Calculated properties

Crystal, Symmetry, System, Functional, Remark, Average volume per atom [Å^3/atom], lab value
TiZrN2, P-6m2, -, MACE-MPA-0 (machine-learned potential), -, 10.8, -
Fe-Co compound Fe2Co5, Immm, -, MACE-MPA-0 (machine-learned potential), -, 11.3, -
Pt-Ni-Cu-Ga compound Pt4NiCuGa2, P4/mmm, -, PET-OMat-S (machine-learned potential), -, 14.2, -
ordered Mg0.5Zn0.5Te, Pm, -, PET-MAD-S 1.6+D3(BJ) (machine-learned potential), -, 30.5, -
magnesium molybdenum fluoride (MgMoF6), P6_3/mmc, -, PBEsol, -, 13.6, -
Y-Fe-In compound YFeIn, C2/m, -, PBEsol, -, 20.3, -
barium strontium scandium oxide (Ba2SrScO6), Fm-3m, at 2 GPa, r²SCAN, -, 16.5, -
Ag2CdSiSe2Te2, Fmm2, +2% biaxial strain in the (001) plane, PBEsol, -, 28.0, -
MgHg3S2Se2, R3m, +2% biaxial strain in the (0001) plane, LDA, -, 26.1, -
Mn2Zr2CSi2, I4/mmm, -, PBEsol, -, 13.6, -
Cu-Au-In compound Cu7AuIn, Imm2, -, MACE-MPA-0 (machine-learned potential), -, 13.8, -
BiPTe, Pnma, -, r²SCAN, -, 29.9, -
Pb2GeTe3, Immm, -, PET-MAD-S 1.6 (machine-learned potential), -, 32.4, -
Hf-Co-Cu-Au compound Hf6Co4Cu5Au, Amm2, -0.8% uniaxial strain along [001], r2SCAN+rVV10, -, 15.3, -
Y3AsO6, R-3, -, MACE-MPA-0 (machine-learned potential), -, 14.8, -
gold bismuth antimonide (Au4Bi3Sb), I4/mmm, -, r²SCAN, -, 24.9, -
GaAlNSb, Pmc2_1, -, PBEsol, -, 18.2, -
Al3B3N4P2, P3m1, -, r2SCAN+rVV10, -, 10.6, -
RuNiAg2Al6, Amm2, -, PBEsol, -, 14.5, -
manganese aluminum, P4/mmm, -, r²SCAN, -, 13.4, -
Pd-Zn compound Pd5Zn3, Cmmm, +3% biaxial strain in the (010) plane, r²SCAN, -, 14.7, -
Fr3KBrCl3, Amm2, -, mBEEF, -, 44.2, -
barium strontium oxide (BaSr3O3), Imm2, +0.5% biaxial strain in the (001) plane, HSE06, -, 27.8, -
Mg-Ti-Co compound MgTi3Co4, R-3m, -, r²SCAN, doubtful, 13.2, -
chromium palladium telluride (Cr2PdTe6), P-31m, at 8 GPa, PBEsol, -, 21.7, -
Pd-Ni compound Pd2Ni, I4/mmm, spins alternating (101) planes, r²SCAN, "doubtful: the cells may differ in a second way, such as a distortion that only some of them made, so their differences needn't come from the stated change", 13.7, -
niobium ruthenium iridium oxide (Nb2RuIrO8), Imm2, -, PBEsol, -, 11.1, -
ordered Ta0.5Nb0.5Sn2, I422, +4.5% biaxial strain in the (110) plane, PBEsol, -, 23.2, -
Ba2Pt2Pd2Sb3, I-4m2, -, vdW-DF2, -, 29.3, -
tantalum diselenide, Fmm2, +2% biaxial strain in the (010) plane, HSE06+D3(BJ), -, 21.5, unstrained TaSe2 (P63/mmc): volume = 21.67 Å³/atom (diffraction)
Ag2Se, Pn-3m, -, CHGNet 0.3.0 (machine-learned potential), -, 31.6, Ag2Se (P212121): volume = 19.80 Å³/atom (diffraction)
pilsenite (Bi4Te3), R-3m, -, LDA, -, 33.3, volume = 34.22 Å³/atom (diffraction)